Calculations on Hf2ZrTiSe8 (space group No. 164) with DFT (LDA) yield a DOS within ~0.4 eV of E_F of 0.245 states/eV per atom.

With DFT-r2SCAN, we obtain for SrCu2O3 (space group No. 59) a DOS within ~0.4 eV of E_F of 0.291 states/eV per atom.

With DFT-PBEsol, we obtain for copper-site cobalt (CoCu) in pyrite CuTe2 (1/8 substitution) a DOS within ~0.4 eV of E_F of 0.579 states/eV per atom.

With r²SCAN+rVV10, we obtain for TaWCN (space group No. 25) a DOS within ~0.4 eV of E_F of 0.099 states/eV per atom.

Calculations on copper-site aluminum (AlCu) in SnCuO2 (space group No. 99) (1/8 substitution) with DFT-r2SCAN yield a DOS within ~0.4 eV of E_F of 0.238 states/eV per atom.

With DFT-PBEsol, we obtain for Co substituting for Ni (next to 3 In, 2 Ni and 3 Sb) in Ni3In2Sb2 (space group Cm) (16.7% Co) a DOS within ~0.4 eV of E_F of 0.571 states/eV per atom.

Calculations on In2GaSb3 (space group No. 156) with DFT-PBE (remark: doubtful) yield a DOS within ~0.4 eV of E_F of 0.050 states/eV per atom.

With DFT (LDA), we obtain for Cl substituting for Se in Cu3Se2 (space group P-421m) (12.5% Cl) a DOS within ~0.4 eV of E_F of 0.493 states/eV per atom.

With DFT-PBEsol, we obtain for arsenic-site bismuth (BiAs) in Nb2CAs MAX phase (1/8 substitution) a DOS within ~0.4 eV of E_F of 0.374 states/eV per atom.

Calculations on Cu (space group No. 225) with DFT-PBEsol yield a DOS within ~0.4 eV of E_F of 0.316 states/eV per atom, a direction-averaged Drude plasma frequency of 9.104 eV and a mean ρ_0 × λ over crystal directions of 6.543 10⁻¹⁶ Ω m². As measured, it has a plasma energy of 8.8 eV (by fitting optical data).

With DFT-PBE, we obtain for a neutral Ge vacancy (next to 4 Ge) in Ge3C (space group P-4m2) (32-atom cell) a DOS within ~0.4 eV of E_F of 0.141 states/eV per atom.

Calculations on a neutral B interstitial in CsCl-type RuSi (space group Pm-3m) (32-atom cell) with DFT-r2SCAN yield a DOS within ~0.4 eV of E_F of 0.242 states/eV per atom.

Calculations on hafnium-site yttrium (YHf) (site 2 of 3) in Hf3W3Al2C4 (space group No. 156) (1/12 substitution) with DFT-PBEsol (remark: doubtful: the cells may differ in a second way, such as a distortion that only some of them made, so their differences needn't come from the stated change) yield a DOS within ~0.4 eV of E_F of 0.382 states/eV per atom.

Calculations on a neutral In vacancy in InGaPSb (space group R3m) (28-atom cell) with revPBE yield a DOS within ~0.4 eV of E_F of 0.217 states/eV per atom.

With DFT-r2SCAN, we obtain for a neutral palladium-on-silicon antisite defect (PdSi) (next to 2 Ni, 2 Pd and 5 Ru) in Ru4PdNi3Si4 (space group No. 6) (24-atom host supercell) a DOS within ~0.4 eV of E_F of 0.763 states/eV per atom.

With DFT-PBE, we obtain for S substituting for Se in Cu2TlSe2 (space group I4/mmm) (10% S) a DOS within ~0.4 eV of E_F of 0.524 states/eV per atom.

With PW91, we obtain for sulfur-site arsenic (AsS) in Cd2SSe (space group No. 166) (As doping level: 25%) a DOS within ~0.4 eV of E_F of 0.222 states/eV per atom.

Calculations on a neutral missing copper atom (VCu) (6-fold site) in CaCu5-type LaCu5 (space group No. 191) (36-atom host supercell) with DFT-r2SCAN yield a DOS within ~0.4 eV of E_F of 0.602 states/eV per atom.

Calculations on a neutral missing carbon atom (VC) (site 1 of 3) in Ti8C5 (space group No. 166) (26-atom host supercell) with DFT-PBEsol yield a DOS within ~0.4 eV of E_F of 0.612 states/eV per atom.

Calculations on germanium-site antimony (SbGe) in Cs2GeCS (space group No. 187) (1/7 substitution) with PBE+D3 yield a DOS within ~0.4 eV of E_F of 0.439 states/eV per atom.

With DFT (LDA), we obtain for the neutral carbon interstitial (C_i) in YB6 (space group No. 221) (28-atom host supercell) a DOS within ~0.4 eV of E_F of 0.122 states/eV per atom.

Calculations on θ-CuGa2 (space group No. 123) with DFT-PBEsol yield a DOS within ~0.4 eV of E_F of 0.260 states/eV per atom.

With DFT-PBEsol, we obtain for B2 RuAl (space group Pm-3m) a DOS within ~0.4 eV of E_F of 0.734 states/eV per atom, a direction-averaged Drude plasma frequency of 7.871 eV and a mean ρ_0 × λ over crystal directions of 5.533 10⁻¹⁶ Ω m².

With DFT-r2SCAN, we obtain for carbon-site boron (BC) in lithium-intercalated graphite (LiC6) (B doping level: 5.56%) a DOS within ~0.4 eV of E_F of 0.144 states/eV per atom.

With DFT-PBEsol, we obtain for a neutral Ta-on-Ag antisite (next to 4 Ag, 6 Al, 2 Ta and 2 Ti) in TiTaAg3Al3 (space group Pmm2) (32-atom cell) a DOS within ~0.4 eV of E_F of 0.682 states/eV per atom.

With DFT-PBEsol, we obtain for SrRuO3 (space group No. 74) a DOS within ~0.4 eV of E_F of 0.838 states/eV per atom and a maximum site-projected spin moment of 0.000 Bohr magnetons. As measured, SrRuO3 (Pnma) has an ordered moment of 1.4 μB (for Ru, neutron powder diffraction).

Calculations on the neutral hydrogen interstitial (H_i) in NiAs-type SnCu (32-atom host supercell) with DFT-r2SCAN yield a DOS within ~0.4 eV of E_F of 0.291 states/eV per atom.

Calculations on palladium-site gold (AuPd) (next to 2 In, 3 Mn, 1 Pd and 6 Rh) in MnRh2Pd2In (space group No. 6) (Au doping level: 25%) with DFT-r2SCAN yield a DOS within ~0.4 eV of E_F of 0.712 states/eV per atom, a spin polarization near the Fermi level of 16.18 %, a total spin moment m_s of the cell of 9.015 Bohr magnetons and a maximum site-projected spin moment of 3.982 Bohr magnetons.

With rev-vdW-DF2, we obtain for Ti2WMoTe8 (space group P3m1) a DOS within ~0.4 eV of E_F of 0.437 states/eV per atom.

With DFT-PBE, we obtain for a neutral missing scandium atom (VSc) in YSc2N3 (space group No. 164) (24-atom host supercell) a DOS within ~0.4 eV of E_F of 0.357 states/eV per atom.

With DFT (LDA), we obtain for the neutral nitrogen interstitial (N_i) in spinel CuCr2Se4 (28-atom host supercell) a DOS within ~0.4 eV of E_F of 0.373 states/eV per atom, a spin polarization near the Fermi level of 51.08 %, a total spin moment m_s of the cell of 19.03 Bohr magnetons and a maximum site-projected spin moment of 2.500 Bohr magnetons.

With DFT (LDA), we obtain for Pd2Te2SeS (space group No. 156) a DOS within ~0.4 eV of E_F of 0.465 states/eV per atom.